DFT results

PBE predicts that Ce3Sc4CuZn2 (P4/mmm, tetragonal) has a volume of 21.5 A^3/atom. r2SCAN predicts that Li3Mg2Cu2Al (I-4m2, tetragonal) has a volume of 16.0 A^3/atom. r2SCAN predicts that EuIr2B2 (Fddd, orthorhombic) has a volume of 15.0 A^3/atom. Measurements on it find a volume of 14.99 Å³/atom (diffraction). r2SCAN gives Ta2V3CoOs2 (Pm, monoclinic) a volume of 14.4 A^3/atom. PBE predicts that CoBe4Si (F-43m, cubic) has a volume of 8.5 A^3/atom. r2SCAN gives TaNiPt (Pbcm, orthorhombic) a volume of 14.7 A^3/atom. HSEsol gives LiTaO2 (P63/mmc, hexagonal) a volume of 9.3 A^3/atom. r²SCAN+rVV10 predicts that V2(SO4)3 (P1) has a volume of 13.5 A^3/atom. r²SCAN+rVV10 gives rubidium tetrafluoroaluminate (Cmcm, orthorhombic) a volume of 14.6 A^3/atom. As measured, RbAlF4 (P4/mbm) has a volume of 13.74 Å³/atom (diffraction). r2SCAN predicts that Ce2NpO6 (P-3m1, trigonal) has a volume of 13.4 A^3/atom. r2SCAN gives YAuSb (P63/mmc, hexagonal) a volume of 25.8 A^3/atom. PBE gives KMn2F7 (P-1, triclinic) a volume of 15.9 A^3/atom. r²SCAN+rVV10 gives Fe3UO6 (R-3, rhombohedral) a volume of 12.0 A^3/atom. HSE06 gives sodium sulfide (P63/mmc, hexagonal) a volume of 20.3 A^3/atom. In experiments on Na2S (Fm-3m), the volume is 23.39 Å³/atom (diffraction). r2SCAN predicts that K3Na2Mn2I9 (R3, rhombohedral) has a volume of 49.2 A^3/atom. r²SCAN+rVV10 gives Na2Bi2Al3F17 (P-1, triclinic) (ISPIN = 1) a volume of 12.3 A^3/atom.